Calculated properties

Measurements on CaB6 (Pm-3m) find a volume of 10.21 Å³/atom (diffraction). At the PBEsol level, CaB6 [No. 221] shows a volume of 10.1 Å³ per atom.

According to r2SCAN, Pb2ZrNbO6 [No. 225] has a volume of 13.9 Å³ per atom.